## Au3Ag2S5 (C2/m, No. 12)
r2SCAN results
volume: 21.5 Å³ per atom

## BeCdF4 (I41/amd, No. 141)
r2SCAN results
volume: 11.8 Å³ per atom

## HgZr (P4/mmm, No. 123)
PBE results
volume: 21.5 Å³ per atom
experiment: volume = 20.65 Å³/atom (diffraction)

## RhNiSr3 (R3m, No. 160)
r2SCAN+rVV10 results
volume: 35.0 Å³ per atom